DFT results

Crystal & Space group & System & experimental value & Theory & Remark & Atomic volume [Å³/atom] \\
\hline
cubic SnS2 (stannic sulfide) & Fd-3m & at 2 GPa & - & PBEsol+D3(BJ) & - & 21.5 \\
cubic perovskite rubidium tantalate & - & - & RbTaO3 (C2/m): volume = 16.53 Å³/atom (diffraction) & LDA & - & 12.7 \\
monoclinic VPt4Se10 & C2/m & - & - & r²SCAN+rVV10 & - & 21.1 \\
orthorhombic Ag2InF5 & Cmcm & biaxial ε_∥ = -0.5%, (010) plane & - & r2SCAN & - & 17.2 \\
orthorhombic Pu (plutonium) & Fddd & biaxial ε_∥ = +3.6%, (010) plane & unstrained Pu (P21/m): volume = 20.04 Å³/atom (diffraction) & PBEsol & - & 17.4 \\
A15 Zr3Au & - & - & volume = 20.64 Å³/atom (diffraction) & EAM (force field) & - & 23.0 \\
cubic LiNbCoAl & F-43m & - & - & PET-OMat-S (machine-learned potential) & - & 13.3 \\
Mg2PbZnTe4 & Pm & +1.5% uniaxial strain along [100] & - & PET-MAD-S 1.6 (machine-learned potential) & - & 34.6 \\
monoclinic In4S2Se3Te & Pm & at 3 GPa & - & PET-MAD-S 1.6+D3(BJ) (machine-learned potential) & - & 24.2 \\
Cd4HfSiO8 & P2/m & - & - & MACE-MPA-0 (machine-learned potential) & - & 12.5 \\
orthorhombic Ca2SnO4 (dicalcium stannate) & Pbam & biaxial ε_∥ = +3%, (010) plane & unstrained Ca2SnO4 (Pbam): volume = 13.02 Å³/atom (diffraction) & PET-MAD-S 1.6 (machine-learned potential) & - & 13.4 \\
CdH12TeO9 & R3 & at 4.5 GPa & - & r2SCAN & - & 8.5 \\
rhombohedral Ca2VRh3 & R-3m & - & - & SevenNet-0 (machine-learned potential) & - & 18.2 \\
tetragonal Ba3In2O6 & I4/mmm & [100] axis strained uniaxially by -0.75% & unstrained Ba3In2O6 (I4/mmm): volume = 17.29 Å³/atom (diffraction) & r2SCAN & - & 17.4 \\
2H beta-gallium monoselenide & - & [11-20] axis strained uniaxially by -1% & unstrained GaSe (P63/mmc): volume = 24.24 Å³/atom (diffraction) & r²SCAN+D3(BJ) & - & 24.4 \\
In2Ga3P4As & Cm & at 2 GPa & - & PBEsol & - & 22.0 \\
monoclinic C22H14N2 & P2_1/c & at 6 GPa & C22H14N2 (P21/c) at ambient pressure: volume = 9.59 Å³/atom (293 K, diffraction) & r²SCAN+D3(BJ) & - & 7.5 \\
orthorhombic AuGe4 & Ccce & - & - & LDA & - & 18.2 \\
rhombohedral In3AlP4 & R-3m & [0001] axis strained uniaxially by +3% & - & PET-OMat-S (machine-learned potential) & - & 20.1 \\
tetragonal Ba2Y2Sn2O & I4/mmm & - & - & r2SCAN & - & 30.5 \\
1T-Sc2CCl2 & - & - & - & r²SCAN+D3(BJ) & - & 18.0 \\
Nb2CoAl3 & Cmmm & - & - & PET-OMat-S (machine-learned potential) & - & 15.4 \\
tetragonal TiN (titanium(III) nitride) & I4/mmm & - & TiN (Fm-3m): volume = 9.51 Å³/atom (diffraction) & r2SCAN & - & 9.5 \\
TiWMoCo & Imm2 & -0.5% uniaxial strain along [010] & - & EAM (force field) & - & 15.3 \\
cubic Cu6SnO8 & Fm-3m & at 1.5 GPa & - & MACE-MPA-0 (machine-learned potential) & - & 13.2 \\
WCo7 & Fm-3m & -1% biaxial strain in the (001) plane & - & r2SCAN & - & 11.1 \\
tetragonal MoB (molybdenum monoboride) & I4_1/amd & [001] axis strained uniaxially by -3% & unstrained MoB (I41/amd): volume = 10.23 Å³/atom (diffraction) & HSE06 & - & 10.0 \\
triclinic C14H6Mn2O6 & P-1 & at 3 GPa & C14H6Mn2O6 (P-1) at ambient pressure: volume = 12.14 Å³/atom (150 K, diffraction) & rVV10 & - & 10.1 \\
monoclinic Sc5GaN6 & C2/m & biaxial ε_∥ = +3%, (001) plane & - & HSE06 & - & 11.6 \\
orthorhombic FeCo7 & Fmmm & - & - & PBEsol & - & 10.5 \\
tetragonal UIr2Ge2 & I4/mmm & biaxial ε_∥ = +2%, (001) plane & - & CHGNet 0.3.0 (machine-learned potential) & not the ground state & 17.9 \\
CrO & P42/mmc & -2.4% biaxial strain in the (001) plane & - & LDA & - & 9.7 \\